Calculated properties

## tetragonal Sr3HfSn2O9 [P4/mmm]
CHGNet 0.3.0 (machine-learned potential) results
elastic constant C44: 59.41 GPa
Poisson's ratio (Hill average): 0.301
longitudinal speed of sound in a polycrystal: 6.254 km/s
transverse speed of sound in a polycrystal: 3.335 km/s
elastic Debye temperature: 459.8 K

## orthorhombic Fe2PtNi9 [Cmmm], uniaxially strained by +1.6% along [100]
PET-OMat-S (machine-learned potential) results
volume: 11 Å³/atom

## AgTe [F-43m], on the lattice of AgSe
PBE+D3(BJ) results
remark: without LO-TO splitting
top optical phonon: 217 cm-1

## orthorhombic Ta2CrC3 [Immm], -2% isotropic strain within the (001) plane
PBEsol results
net moment: 0.3 μB/atom

## α-sodium aluminate, uniaxially strained by +0.5% along [1-100]
revPBE results
computed smallest direct gap: 4.881 eV

## orthorhombic PrCoGa [Pnma]
PBE results
lattice constant a: 7.414 Å
lattice constant b: 4.591 Å
lattice constant c: 6.800 Å
experiment: a = 6.757, b = 4.598, c = 7.405 Å (diffraction, on the paper's own axes)

## SnTiS2Se2 [P3m1], +0.5% biaxial strain in the (0001) plane
rVV10 results
strain normal to the (0001) plane: -0.392 %

## monoclinic CsCrP2Se7 [C2], pressure: 2 GPa
PBE results
longest distance from P to its first shell of neighbours: 2.315 Å
change in volume: -13.02 %

## trigonal Rb2PtC2 [P-3m1]
PBEsol results
remark: without LO-TO splitting
top optical phonon: 1791 cm-1
experiment: highest zone-centre phonon = 1833 cm⁻¹ (powder, Raman)

## HfZrGe2O8 [C222], on the lattice of HfZrTi2O8
r2SCAN results
computed smallest direct gap: 3.341 eV

## orthorhombic tellurium [Pmma]
vdW-DF-cx results
remark: doubtful
volume: 32 Å³/atom
experiment: Te (P3121): volume = 33.94 Å³/atom (diffraction)

## tetragonal KMgBi [P4/nmm]
r2SCAN results
volume: 34 Å³/atom

## SnSSe, two-dimensional (2D) nanosheet, +1.2% in-plane biaxial strain
PET-MAD-S 1.6+D3(BJ) (machine-learned potential) results
remark: without LO-TO splitting
top optical phonon: 328 cm-1

## orthorhombic Fe6Co5Pt [Pmmm]
EAM (force field) results
shear modulus (Hill average): 73.83 GPa
Young's modulus (Hill average): 197.6 GPa
Poisson's ratio (Hill average): 0.339
longitudinal speed of sound in a polycrystal: 5.499 km/s
transverse speed of sound in a polycrystal: 2.717 km/s
elastic Debye temperature: 403.3 K

## rhombohedral Ag2TaNbO6 [R3]
PBEsol results
density: 8.124 g/cm³
mean distance to the nearest neighbour: 2.023 Å
lattice constant a: 5.475 Å
lattice constant c: 13.83 Å
mean distance from the Ag site to its 6 nearest neighbours: 2.563 Å

## InGa2AlSb4 [Pmm2], -1.6% biaxial strain in the (001) plane
r2SCAN results
longest distance from Ga to its first shell of neighbours: 2.660 Å
strain normal to the (001) plane: 1.471 %

## trigonal NbMoN2 [P-3m1]
PBEsol results
energy of formation: -0.9 eV/atom

## PdNb2S6, two-dimensional (2D) nanosheet, +2.4% in-plane biaxial strain
PBE results
mean distance to the nearest neighbour: 2.429 Å
height between the outermost atoms: 3.572 Å
shortest distance from Nb to its first shell of neighbours: 2.504 Å
longest distance from Nb to its first shell of neighbours: 2.640 Å

## rhombohedral gallium oxide [R3m]
SevenNet-l3i5+D3(BJ) (machine-learned potential) results
lowest optical phonon at the zone centre (negative if imaginary): 121.2 cm⁻¹

## B2NP [R3m]
PET-MAD-S 1.6 (machine-learned potential) results
remark: without LO-TO splitting
top optical phonon: 1010 cm-1

## orthorhombic Ti3MoN2 [Imm2], uniaxially strained by -1.5% along [001]
revTPSS results
density of states within about 0.2 eV of the Fermi level: 0.686 states/eV per atom

## ZnSiN2 [R3m]
MACE-MPA-0+D3(BJ) (machine-learned potential) results
remark: without LO-TO splitting
top optical phonon: 991 cm-1

## ceria (CeO2) [Fm-3m], -0.5% biaxial strain in the (001) plane
PBE+D3 results
volume: 13 Å³/atom
experiment: unstrained CeO2 (Fm-3m): volume = 13.20 Å³/atom (diffraction)

## K2NiF4-type Sr2ZrO4, +2.4% isotropic strain within the (001) plane
r2SCAN results
strain normal to the (001) plane: -1.421 %